{"compound": "AgBiNF", "space_group": "P3m1", "method": "optB88-vdW", "volume per atom [Å³ per atom]": 19.5}
{"compound": "SrCeO3", "space_group": "P3m1", "method": "B3LYP", "calculated smallest valence-to-conduction band gap at the same k-point [eV]": 3.769}
{"compound": "As4AlGaN3P3", "space_group": "P3m1", "method": "PET-OMat-S (machine-learned potential)", "remark": "doubtful: it relaxed to a cell whose proportions differ from the given one's by over 8%; without LO-TO splitting", "top zone-centre optical mode [cm⁻¹]": 674}
{"compound": "AlSr2SbO6", "space_group": "Fm-3m", "system": "ε_[110] = +2.25%, uniaxial", "method": "HSE06@PBE", "calculated band gap [eV]": 3.46}
{"compound": "Te", "space_group": "Pm-3m", "system": "-1.2% biaxial strain in the (001) plane", "method": "GGA-PBE", "⟨vF⟩ [10⁵ m/s]": 15.49, "half-trace of the in-plane stress tensor (compression negative) [GPa]": -1.512}
{"compound": "ordered Sc0.75In0.25N", "space_group": "P21/m", "system": "+1.5% strain along [100], no Poisson relaxation", "method": "GGA-PBE", "electron band mass [m₀]": 0.45}
{"compound": "α-aluminum", "method": "GGA-PBE", "volume per atom [Å³ per atom]": 16.5, "lab value": "volume = 16.60 Å³/atom (diffraction)"}
{"compound": "CrTiC2", "space_group": "R-3m", "system": "+1.5% biaxial strain in (0001), no Poisson relaxation", "method": "GGA-PBEsol", "remark": "doubtful", "E_strain [meV atom⁻¹]": 8.999}
{"compound": "spherocobaltite (cobalt carbonate)", "system": "spins antiparallel between neighbouring (0001) planes", "method": "GGA-PBE", "lattice parameter a [Å]": 4.688, "unit-cell parameter c [Å]": 15.02, "density [g/cc]": 4.145, "mean nearest-neighbour (NN) spacing [Å]": 1.463, "lab value": "CoCO3 (R-3c): a = 4.662, c = 14.955 Å (powder, X-ray diffraction); CoCO3 (spherocobaltite, R-3c): density = 4.1 g/cm³"}
{"compound": "AlCu2Ti3", "space_group": "Pmmn", "method": "r²SCAN", "longest Ti bond length in the first coordination shell [Å]": 3.067}
{"compound": "Ni3Zr4As8", "space_group": "P-4m2", "method": "GGA-PBE", "lattice parameter a [Å]": 3.827, "unit-cell parameter c [Å]": 17.69}
{"compound": "PbYPSe", "space_group": "P4/mmm", "method": "GGA-PBE", "remark": "without LO-TO splitting", "top zone-centre optical mode [cm⁻¹]": 177}
{"compound": "HfAl2SrO6", "space_group": "Imm2", "method": "PBE+U", "remark": "doubtful", "mh* (harmonic average over directions) [m₀]": 1.216}
{"compound": "ordered Ba0.5Sr0.5PtAs", "space_group": "P-3m1", "method": "GGA-PBE", "density of states within about 0.2 eV of the Fermi energy [states/eV per atom]": 0.691}
{"compound": "Ca3O2Se", "space_group": "I4/mmm", "method": "vdW-DF-cx", "volume per atom [Å³ per atom]": 18.3}
{"compound": "Zn3SSeTe", "space_group": "P3m1", "system": "under biaxial strain of -1.5% in the (0001) plane", "method": "PET-OMat-S (machine-learned potential)", "E_strain [meV atom⁻¹]": 3.730, "half-trace of the in-plane stress tensor (compression negative) [GPa]": -1.693}
{"compound": "SnCdSb2", "space_group": "R3m", "system": "ε_[1-100] = +1.5%, uniaxial", "method": "GGA-PBEsol", "density of states within about 0.2 eV of the Fermi energy [states/eV per atom]": 0.218, "⟨vF⟩ [10⁵ m/s]": 4.540, "E_strain [meV atom⁻¹]": 0.912, "longitudinal stress in uniaxial tension (+) or compression (−) [GPa]": 0.547}
{"compound": "δ′-niobium nitride", "space_group": "P63/mmc", "system": "under biaxial strain of -1% in the (10-10) plane", "method": "PET-OMAD-S (machine-learned potential)", "E_strain [meV atom⁻¹]": 3.619, "half-trace of the in-plane stress tensor (compression negative) [GPa]": -5.602}
{"compound": "LuAP", "space_group": "P63/mmc", "method": "r²SCAN+rVV10", "mh* (harmonic average over directions) [m₀]": 1.198}
{"compound": "YSc2In2N5", "space_group": "R-3m", "method": "GGA-PBE", "calculated band gap [eV]": 0.73}
{"compound": "wurtzite aluminum phosphide", "method": "GGA-PBE", "lowest zone-center optical phonon frequency (negative if imaginary) [cm⁻¹]": 105.2}
{"compound": "berlinite (aluminum phosphate)", "space_group": "P3121", "system": "under biaxial strain of -0.8% in the (0001) plane", "method": "GGA-PBEsol", "volume per atom [Å³ per atom]": 13.0, "lab value": "unstrained AlPO4 (P3121): volume = 12.89 Å³/atom (diffraction)"}
{"compound": "ordered Hg0.5Zn0.5Te", "space_group": "P-4m2", "method": "PET-OMat-S (machine-learned potential)", "volume per atom [Å³ per atom]": 33.1}
{"compound": "zincblende cadmium sulfide", "space_group": "F-43m", "system": "ε_[001] = -1.5%, uniaxial", "method": "WC", "calculated smallest valence-to-conduction band gap at the same k-point [eV]": 0.934, "lab value": "unstrained CdS (sphalerite, F-43m): band gap = 2.4 eV"}